DFT results

crystal & symmetry & case & method & remark & highest phonon wavenumber at q = 0 (without LO–TO splitting) [cm⁻¹] & expt. \\
\hline
wurtzite ZnS & P63mc & -3% uniaxial strain along [11-20], other dimensions held & DFT (PBEsol) & without LO-TO splitting & 349 & unstrained ZnS (F-43m): highest zone-centre phonon 278 cm⁻¹ (at 16 K, by Raman scattering) \\
MgLi₂ & Fd3̄m, cubic & -1% isotropic strain within the (001) plane & DFT (PBEsol) & without LO-TO splitting & 502 & - \\